First-principles data

At the DFT-HSE06 level, Ga2Si2O7 (space group C2/m) shows a computed direct gap Eg,dir of 5.733 eV.
At the optB88-vdW level, Cs5K3S2Se2 (space group Cm) shows a computed direct gap Eg,dir of 1.845 eV.
According to DD-r2SCANH, SbS2 (space group C2/m) (+1% biaxial strain in the (001) plane) has a computed direct gap Eg,dir of 1.397 eV.
At the DFT-HSE06 level, CaPbTe2 (space group P4/mmm) (on the lattice of CaSnTe2) shows a computed direct gap Eg,dir of 1.344 eV.
According to DFT-HSE06, ZnInGaSe4 (space group I-4) has a computed direct gap Eg,dir of 1.969 eV.
At the B3LYP+SOC level, Cd2Ge2AsP2Sb (space group C2) shows a computed direct gap Eg,dir of 0.645 eV.
According to GW (G0W0@HSE06), Al2BP3 (space group P3m1) (+3% uniaxial strain along [0001]) has a computed direct gap Eg,dir of 2.520 eV.
At the HISS+SOC level, CdZn4Se2Te3 (space group R3m) (-1% uniaxial deformation along [1-100]) shows a computed direct gap Eg,dir of 1.130 eV, an E_strain of 0.564 meV atom⁻¹ and a σ_uniaxial (tensile > 0) of -0.663 GPa.
At the evGW0@r2SCAN level, BaO (space group P42/mnm) shows a computed direct gap Eg,dir of 3.122 eV. In the lab, BaO (NaCl type, Fm-3m) shows a smallest direct gap of 3.98 eV (single crystal, 2 K, direct gap at X point).
According to DFT-PBEsol, NbSbP2O10 (space group P4mm) has a computed direct gap Eg,dir of 1.427 eV.
At the DFT-r2SCAN level, PbSiO4 (space group Cmmm) shows a computed direct gap Eg,dir of 0.649 eV.
At the DFT-HSE06 level, Mg2SnS3O (space group Cm) (+1.8% shear strain between [001] and [010]) shows a computed direct gap Eg,dir of 1.333 eV, an E_strain of 0.459 meV atom⁻¹ and a τ_shear of 0.380 GPa.
At the DFT-HSE06 level, BaZnTe2O7 (space group Ama2) (under an applied pressure of 5 GPa) shows a computed direct gap Eg,dir of 3.819 eV.
At the DFT (LDA) level, Zn6TiO8 (space group Fm-3m) shows a computed direct gap Eg,dir of 1.433 eV.
At the DFT-HSE06 level, In4AlP3Sb2 (space group Imm2) (at 6 GPa) shows a computed direct gap Eg,dir of 1.055 eV.
At the DD-r2SCANH+SOC level, In5Al2P4As3 (space group R3m) shows a computed direct gap Eg,dir of 1.355 eV.
According to ωB97X, C2Br4S2 (space group P21/c) has a computed direct gap Eg,dir of 8.555 eV.
At the rSCAN level, Ca2SeTe (space group P4/mmm) shows a computed direct gap Eg,dir of 2.111 eV.
At the evGW0@r2SCAN level, In3AlO6 (space group P-6m2) shows a computed direct gap Eg,dir of 3.324 eV.
At the DFT (LDA) level, Ge3Si4 (space group R3m) shows a computed direct gap Eg,dir of 0.981 eV.
According to DFT-HSE06, Y2ZnGeO6 (space group R-3) has a computed direct gap Eg,dir of 5.690 eV and a directionally averaged hole effective mass (harmonic mean) of 1.666 mₑ.
According to DFT-HSE06, InGa3P4 (space group Pmm2) has a computed direct gap Eg,dir of 2.201 eV.
At the GLLB-SC level, rock-salt AlN ((001) biaxial strain, ε∥ = +2.4%, ε⊥ = 0) shows a computed direct gap Eg,dir of 7.164 eV. Experimentally, AlN (F-43m) has a smallest direct gap of 5.93 eV (film, spectroscopic ellipsometry).
According to DFT-HSE06, TiRuAl2 (space group F-43m) ((001) biaxial strain, ε∥ = +2.4%, ε⊥ = 0) has a computed direct gap Eg,dir of 0.763 eV.
According to sX-LDA, PbCl4 (space group I-42m) (under an applied pressure of 3 GPa) has a computed direct gap Eg,dir of 2.231 eV.
According to DFT-HSE06, Na3TeO3F3 (space group R3) (under an applied pressure of 6 GPa) has a computed direct gap Eg,dir of 5.007 eV.
At the B3PW91 level, Sr2HgO2Cl2 (space group C2/m) ((001) biaxial strain, ε∥ = +1%, ε⊥ = 0) shows a computed direct gap Eg,dir of 5.607 eV.
At the DFT-HSE06 level, In3GaP2As2 (space group P3m1) shows a computed direct gap Eg,dir of 0.738 eV.
According to r2SCAN+D3(BJ), ZnAlAsS (space group R3m) has a computed direct gap Eg,dir of 1.819 eV.
At the DD-RSH-CAM level, Li2CuPS4 (space group I-4) shows a computed direct gap Eg,dir of 4.226 eV.
According to DFT (LDA), Mg3ZnO4 (space group P-6m2) has a computed direct gap Eg,dir of 2.935 eV.
At the HLE16 level, LaSc2In2N5 (space group C2/m) (on the lattice of YSc2In2N5) shows a computed direct gap Eg,dir of 1.881 eV.